Benchmark for U5Ge3 (P63/mcm)

Volume: calculated: PBE 21.6 Å³/atom | expt.: 23.05 Å³/atom (diffraction)
Formation energy: calculated: PBE -0.043 eV/atom | expt.: -56.2 kcal/mol, or -0.305 eV/atom (formation enthalpy, 298 K)